Calculated properties

[SevenNet-l3i5 (machine-learned potential)] Pb2HfTiO6 [Pmm2] (remark: without LO-TO splitting): highest zone-center phonon frequency = 688 cm⁻¹
[DFT-PBE] rock-salt HfN [Fm-3m]: volume = 12 Å³ per atom [expt.: volume = 11.53 Å³/atom (diffraction)]